Computed values

Sb (space group Pm-3m) by RPBE+D3 → ν_H 0.314; vs expt.: Sb (R-3m): Poisson's ratio 0.251
BP (space group No. 216), with the lattice vectors of BAs by PBE → ν_H -0.018, polycrystalline longitudinal elastic wave velocity v_l 9.701 km s⁻¹, speed of sound (shear waves, polycrystal) 6.921 km s⁻¹, θ_D from elastic constants 925.9 K; vs expt.: unstrained BP (F-43m): Poisson's ratio 0.19, Debye temperature 982 K
AlN (space group Fm-3m) by optB86b-vdW → ν_H 0.168, polycrystalline longitudinal elastic wave velocity v_l 11.69 km s⁻¹, speed of sound (shear waves, polycrystal) 7.389 km s⁻¹, θ_D from elastic constants 1193 K; vs expt.: AlN (P63mc): Poisson's ratio 0.24 (ceramic, 298 K, hot-pressed), longitudinal speed of sound 10.4 km/s; AlN (wurtzite, P63mc): transverse speed of sound 6333 m/s, Debye temperature 950 K (0 K, calorimetric)
diamond-cubic Ge (space group No. 227) by PBEsol → ν_H 0.212, empirical Vickers hardness estimate 7.259 GPa, polycrystalline longitudinal elastic wave velocity v_l 4.990 km s⁻¹, speed of sound (shear waves, polycrystal) 3.016 km s⁻¹, θ_D from elastic constants 349.9 K; vs expt.: Poisson's ratio 0.26 (296 K), Knoop hardness 780 kgf/mm² (diamond, 300 K), longitudinal speed of sound 5.41 km/s, transverse speed of sound 3.1 km/s (293 K), Debye temperature 366 K (cubic, 300 K)
zinc-blende CdSe (space group F-43m) by PBEsol → ν_H 0.365, polycrystalline longitudinal elastic wave velocity v_l 3.588 km s⁻¹, speed of sound (shear waves, polycrystal) 1.654 km s⁻¹, θ_D from elastic constants 182.0 K; vs expt.: CdSe (P63mc): Poisson's ratio 0.37, longitudinal speed of sound 3.57 km/s (single crystal, low temperature, resonant Brillouin scattering), transverse speed of sound 1.59 km/s, Debye temperature 180 K
alpha-ClCs (space group No. 221) by PBEsol → ν_H 0.255, polycrystalline longitudinal elastic wave velocity v_l 2.818 km s⁻¹, speed of sound (shear waves, polycrystal) 1.615 km s⁻¹, θ_D from elastic constants 165.6 K; vs expt.: Poisson's ratio 0.266 (298 K, adiabatic, Hill average of single-crystal elastic constants, ultrasonic), longitudinal speed of sound 2.809 km/s (ClCs type, 298 K, Hill average from single-crystal constants, ultrasonic pulse), transverse speed of sound 1.576 km/s (ClCs type, 293 K, Hill average from single-crystal constants, ultrasonic pulse), Debye temperature 175 K
vacancy-ordered double perovskite Rb2SnCl6 (space group Fm-3m) by PBEsol+D3(BJ) → ν_H 0.273, polycrystalline longitudinal elastic wave velocity v_l 3.081 km s⁻¹, speed of sound (shear waves, polycrystal) 1.722 km s⁻¹, θ_D from elastic constants 191.7 K
CuNi₂Zn (space group No. 225) by PBEsol → ν_H 0.345
rock salt CHf by r2SCAN → ν_H 0.189, polycrystalline longitudinal elastic wave velocity v_l 6.388 km s⁻¹, speed of sound (shear waves, polycrystal) 3.958 km s⁻¹, θ_D from elastic constants 560.8 K; vs expt.: Poisson's ratio 0.16, Debye temperature 552 K (NaCl type, from elastic constants)
rutile HfO2 (space group P42/mnm) by PBE (remark: doubtful) → ν_H 0.289, polycrystalline longitudinal elastic wave velocity v_l 6.196 km s⁻¹; vs expt.: HfO2 (phase not stated): Poisson's ratio 0.2
CdS (space group F-43m), on the lattice of CdSe by PBE → ν_H 0.230, polycrystalline longitudinal elastic wave velocity v_l 3.580 km s⁻¹, speed of sound (shear waves, polycrystal) 2.120 km s⁻¹, θ_D from elastic constants 225.5 K; vs expt.: unstrained CdS (P63mc): Debye temperature 219 K; unstrained CdS (hexagonal, P63mc): Poisson's ratio 0.38 (polycrystal, 293 K); unstrained CdS (wurtzite, P63mc): longitudinal speed of sound 4.24 km/s, transverse speed of sound 1.84 km/s
GeTiO3 (space group Pm-3m) by PBE → ν_H 0.301, polycrystalline longitudinal elastic wave velocity v_l 7.795 km s⁻¹, speed of sound (shear waves, polycrystal) 4.161 km s⁻¹, θ_D from elastic constants 609.5 K
rock salt PbTe (space group No. 225) by LDA (remark: doubtful) → ν_H 0.247; vs expt.: Poisson's ratio 0.26
perovskite BaO₃Sn, relaxed from Pmmm by MACE-MPA-0+D3(BJ) (machine-learned potential) → ν_H 0.242, polycrystalline longitudinal elastic wave velocity v_l 6.050 km s⁻¹, speed of sound (shear waves, polycrystal) 3.530 km s⁻¹, θ_D from elastic constants 479.4 K; vs expt.: Poisson's ratio 0.221 (polycrystal, 95% dense, ultrasonic pulse-echo), longitudinal speed of sound 6373 m/s (ceramic, 95% dense, ultrasonic pulse-echo), transverse speed of sound 3.82 km/s (polycrystal, 95% dense, 295 K, ultrasonic pulse-echo), Debye temperature 522 K (ceramic, from elastic constants, 95% dense, ultrasonic pulse-echo)
luzonite-type Ga₀.₇₅In₀.₂₅N by PBEsol → ν_H 0.282, empirical Vickers hardness estimate 13.21 GPa, polycrystalline longitudinal elastic wave velocity v_l 6.708 km s⁻¹, speed of sound (shear waves, polycrystal) 3.697 km s⁻¹, θ_D from elastic constants 531.1 K
Cd3HgS4 (space group P-43m), on the lattice of Cd3HgSe4 by LDA → ν_H 0.259, polycrystalline longitudinal elastic wave velocity v_l 3.524 km s⁻¹, speed of sound (shear waves, polycrystal) 2.009 km s⁻¹, θ_D from elastic constants 219.8 K
Au₃Cu (space group No. 221) by r2SCAN → ν_H 0.409, polycrystalline longitudinal elastic wave velocity v_l 3.436 km s⁻¹, speed of sound (shear waves, polycrystal) 1.348 km s⁻¹, θ_D from elastic constants 179.1 K
CNi₃Zn (space group No. 221) by PBE → ν_H 0.364, polycrystalline longitudinal elastic wave velocity v_l 6.015 km s⁻¹, speed of sound (shear waves, polycrystal) 2.784 km s⁻¹, θ_D from elastic constants 423.6 K
rock-salt CsF (space group Fm-3m) by r2SCAN → ν_H 0.319, polycrystalline longitudinal elastic wave velocity v_l 2.939 km s⁻¹, speed of sound (shear waves, polycrystal) 1.516 km s⁻¹, θ_D from elastic constants 168.1 K; vs expt.: Poisson's ratio 0.318 (Voigt-Reuss-Hill average of Haussühl's measured elastic constants), Debye temperature 245 K (from measurements near half the Debye temperature)
rock salt SbSc by r2SCAN → ν_H 0.257, polycrystalline longitudinal elastic wave velocity v_l 4.798 km s⁻¹, speed of sound (shear waves, polycrystal) 2.744 km s⁻¹, θ_D from elastic constants 308.6 K
PtSiTi (space group No. 216) by PBE+SOC → ν_H 0.316, polycrystalline longitudinal elastic wave velocity v_l 5.424 km s⁻¹, speed of sound (shear waves, polycrystal) 2.811 km s⁻¹, θ_D from elastic constants 363.8 K
Br₃PbRb (space group No. 221), at 2 gigapascals by LDA → ν_H 0.369
B1 NSc by r2SCAN → ν_H 0.189, polycrystalline longitudinal elastic wave velocity v_l 10.14 km s⁻¹, speed of sound (shear waves, polycrystal) 6.281 km s⁻¹, θ_D from elastic constants 914.7 K; vs expt.: Debye temperature 721 K
half-Heusler AsLiZn by PBE → ν_H 0.205, polycrystalline longitudinal elastic wave velocity v_l 4.862 km s⁻¹, speed of sound (shear waves, polycrystal) 2.962 km s⁻¹, θ_D from elastic constants 373.2 K
rock-salt BaTe (space group Fm-3m) by r2SCAN → ν_H 0.253, polycrystalline longitudinal elastic wave velocity v_l 3.316 km s⁻¹, speed of sound (shear waves, polycrystal) 1.908 km s⁻¹, θ_D from elastic constants 178.3 K
AlLi₂Tl (space group No. 225) by vdW-DF2 → ν_H 0.267
MoV₂ (space group No. 227) by PBE → ν_H 0.337, polycrystalline longitudinal elastic wave velocity v_l 6.427 km s⁻¹, speed of sound (shear waves, polycrystal) 3.184 km s⁻¹, θ_D from elastic constants 437.9 K
RuO2 (space group Pa-3) by vdW-DF-C09 → ν_H 0.282, polycrystalline longitudinal elastic wave velocity v_l 8.258 km s⁻¹, speed of sound (shear waves, polycrystal) 4.551 km s⁻¹, θ_D from elastic constants 715.6 K; vs expt.: RuO2 (P42/mnm): Debye temperature 587 K (single crystal, calorimetric, T^3 term of specific heat)
FeSe (space group No. 186) by PBE (remark: not the ground state) → ν_H 0.378, polycrystalline longitudinal elastic wave velocity v_l 3.276 km s⁻¹, speed of sound (shear waves, polycrystal) 1.454 km s⁻¹, θ_D from elastic constants 174.2 K; vs expt.: FeSe (P4/nmm): Debye temperature 210 K (calorimetric, specific heat)
Ba2TaTiO6 (space group Fm-3m) by PBEsol → ν_H 0.252, polycrystalline longitudinal elastic wave velocity v_l 6.532 km s⁻¹, speed of sound (shear waves, polycrystal) 3.761 km s⁻¹, θ_D from elastic constants 526.5 K
cubic O₃SnSr (space group No. 221) by PBE → ν_H 0.244, polycrystalline longitudinal elastic wave velocity v_l 6.526 km s⁻¹, speed of sound (shear waves, polycrystal) 3.800 km s⁻¹, θ_D from elastic constants 521.9 K
Ti3Zn (space group Pm-3m), on the lattice of Ti3Au by PBEsol → ν_H 0.281, polycrystalline longitudinal elastic wave velocity v_l 5.640 km s⁻¹, speed of sound (shear waves, polycrystal) 3.115 km s⁻¹, θ_D from elastic constants 408.1 K